* ordered Zr0.5Ti0.5N(1 1 0) surface in P4/mmm, 8.8 Å film: LDA (VWN) (remark: doubtful: it includes the strain energy of another functional's geometry) surface energy 1.67 J/m2
* Al2CTe in R3m: PBEsol formation energy 0.08 eV/atom
* Ti2TaMoC4 in Cm: r²SCAN volume 10.5 Å³/atom
* ordered K2NaAlAs0.5P1.5 in Cm: PBE transverse speed of sound in a polycrystal 2.670 km/s, elastic Debye temperature 295.8 K
* Sb4S3Te3 in Cm: PBE+D3(BJ) volume 27.5 Å³/atom
* MgCdZnO3 in Cm, Ag_Cd center (site 1 of 2), 16.7% Ag: r²SCAN net spin moment of the cell 1 μB, largest spin moment on one atom 0.336 μB
* ordered Ge0.8Si0.2 in C2/m: LDA (remark: doubtful: it includes the strain energy of another functional's geometry) formation energy 0.02 eV/atom
* 6R-tantalum disulphide, 2D sheet, 1 layer: PBE work function 5.90 eV [lab value: TaS2 (P63/mmc): work function 5.6 eV]